Calculated properties

formula; symmetry; system; lab value; functional; result
NbTiN2; P2/m, no. 10; +0.8% (001) biaxial strain; -; DFT-LDA; "a-axis lattice constant 5.303 angstrom; length of lattice vector b 3.029 angstrom; cell parameter along the c axis 7.324 angstrom; volumetric mass density 7.148 g/cm3; average nearest-neighbor distance 2.113 angstrom; minimum first-shell coordination distance d_min of Ti 2.082 angstrom"
Sn3VKO8; Cm, no. 8; -; -; PBE+U; "a-axis lattice constant 14.79 angstrom; length of lattice vector b 3.222 angstrom; cell parameter along the c axis 10.49 angstrom; conventional unit cell angle β 133.8 degrees"
CdI2-type iron dibromide; -; -; a = 3.78 Å (CdI2 type), density 4.636 g/cm³ (298 K); rev-vdW-DF2; "a-axis lattice constant 3.674 angstrom; cell parameter along the c axis 6.214 angstrom; volumetric mass density 4.930 g/cm3; average nearest-neighbor distance 2.602 angstrom; minimum first-shell coordination distance d_min of Br 2.602 angstrom; maximum first-shell bond length around bromine 2.602 angstrom"
InPd2Gd2; P4/mbm, no. 127; -; -; PBE+U; "a-axis lattice constant 7.799 angstrom; cell parameter along the c axis 3.789 angstrom"
Ti2Co2SrO8; R-3, no. 148; -; -; PBE+U; "a-axis lattice constant 4.928 angstrom; cell parameter along the c axis 23.05 angstrom"
Ni4PdCoFe2; Pmmm, no. 47; -2.25% uniaxial strain parallel to [010]; -; DFT (PBEsol); "a-axis lattice constant 3.556 angstrom; length of lattice vector b 3.524 angstrom; cell parameter along the c axis 7.107 angstrom; volumetric mass density 9.544 g/cm3; average nearest-neighbor distance 2.471 angstrom; minimum first-shell coordination distance d_min of Ni 2.457 angstrom"
Cr4PbO9; P2/c, no. 13; -; -; PBE+U; "a-axis lattice constant 7.507 angstrom; length of lattice vector b 5.024 angstrom; cell parameter along the c axis 10.46 angstrom; conventional unit cell angle β 129.6 degrees"
Ge3Si5; P3m1, no. 156; -; -; DFT (PBE); "a-axis lattice constant 3.919 angstrom; cell parameter along the c axis 12.95 angstrom; volumetric mass density 3.454 g/cm3; average nearest-neighbor distance 2.404 angstrom"
yttrium sesquioxide; P21/m, no. 11; -; Y2O3 (cubic, Ia-3): density 5 g/cm³; DFT (r2SCAN); "a-axis lattice constant 9.101 angstrom; length of lattice vector b 3.384 angstrom; cell parameter along the c axis 9.282 angstrom; volumetric mass density 5.471 g/cm3; average nearest-neighbor distance 2.254 angstrom; conventional unit cell angle β 106.5 degrees"
Ta7ZrC8; P2/m, no. 10; at a pressure of 7.5 GPa; -; DFT (r2SCAN); "a-axis lattice constant 5.463 angstrom; length of lattice vector b 3.156 angstrom; cell parameter along the c axis 10.46 angstrom; volumetric mass density 13.59 g/cm3; average nearest-neighbor distance 2.218 angstrom; minimum first-shell coordination distance d_min of Ta 2.200 angstrom"
Sn2CGe; Pmn21, no. 31; at a pressure of 3 GPa; -; DFT (PBEsol); "a-axis lattice constant 3.833 angstrom; length of lattice vector b 7.920 angstrom; cell parameter along the c axis 5.433 angstrom; volumetric mass density 6.485 g/cm3; average nearest-neighbor distance 2.277 angstrom; minimum first-shell coordination distance d_min of Ge 2.551 angstrom"
α′-InAg3; Pm-3m, no. 221; -; a = 4.144 Å (diffraction); DFT (PBEsol); "a-axis lattice constant 4.138 angstrom; volumetric mass density 10.27 g/cm3; average nearest-neighbor distance 2.926 angstrom; minimum first-shell coordination distance d_min of Ag 2.926 angstrom; maximum first-shell bond length around silver 2.926 angstrom"